Calculations on Rb2BaU2O7 in I4/mmm with HSE06 yield a computed minimum direct energy gap of 3.78 eV.

Calculations on Mn3OF8 in Cc with HSE06 yield a computed minimum direct energy gap of 2.54 eV.

Calculations on KMgNiCl6 in C2 with HSE06 yield a computed minimum direct energy gap of 1.47 eV.

Calculations on Li3CrO4 in P212121 with HSE06 yield a computed minimum direct energy gap of 2.44 eV.

Calculations on orpiment (As2S3) with HSE06 yield a computed minimum direct energy gap of 2.94 eV and a computed Eg (with SOC) of 2.72 eV. When it is measured, the band gap is 2.5 eV (monoclinic). When As2S3 (phase not stated) is measured, the smallest direct gap is 2.9 eV (single crystal, optical absorption and reflectivity).

With HSE06, we obtain for KMnSn2Cl8 in P-1 a computed minimum direct energy gap of 1.62 eV and a computed Eg (with SOC) of 1.50 eV.

With HSE06, we obtain for C20H22O6 in C2 a computed minimum direct energy gap of 5.38 eV and a computed Eg (with SOC) of 5.14 eV.

Calculations on C30H30N2O16Tm2 in P-1 with HSE06 (remark: 4f levels left out) yield a computed minimum direct energy gap of 4.41 eV.

With GW (G0W0 from r2SCAN), we obtain for α-WO3 in P4/ncc a computed minimum direct energy gap of 2.45 eV, a quasiparticle weight at the valence band maximum of 0.72, a QP weight at the CBM of 0.79, a computed Eg (with SOC) of 2.40 eV and a computed minimum vertical band gap in the presence of SOC of 2.40 eV. As measured, WO3 (P21/c) has a smallest direct gap of 3.5 eV (direct optical gap, photoelectrochemical). As measured, WO3 (phase not stated) has a band gap of 2.6 eV (direct).

With HSE06, we obtain for VN3S2Br2 in P-1 a computed minimum direct energy gap of 1.63 eV and a computed Eg (with SOC) of 1.56 eV.

Calculations on PbCu2GeS4 in I-42m with r2SCAN yield a computed minimum direct energy gap of 1.56 eV and a computed Eg (with SOC) of 0.85 eV. Measurements on PbCu2GeS4 (P31) find a smallest direct gap of 1.78 eV (powder, diffuse reflectance) and a band gap of 1.55 eV (powder, diffuse reflectance).

Calculations on CaPuV2O8 in I-4m2 with r2SCAN+U yield a computed minimum direct energy gap of 2.10 eV and a computed Eg (with SOC) of 2.07 eV.